Computed values

We ran Tersoff (force field) on beryllium oxide (P42/mnm) and found that its volume is 7.9 Å³ per atom. Measurements on BeO (P42/mnm) find a volume of 6.97 Å³/atom (diffraction).
When AlNaTe2 (P-3m1) is calculated with DFT-LDA, the formation energy is -0.63 eV per atom.
When ordered HfS0.5Se1.5 (P3m1) is calculated with rev-vdW-DF2, the formation energy is -1.44 eV per atom.
When GaGeMn (P4/nmm) (+3.6% isotropic strain within the (001) plane) is calculated with DFT (PBEsol), the energy relative to the unstrained cell is 27.54 meV/atom and the mean in-plane stress, positive in tension is 7.635 GPa.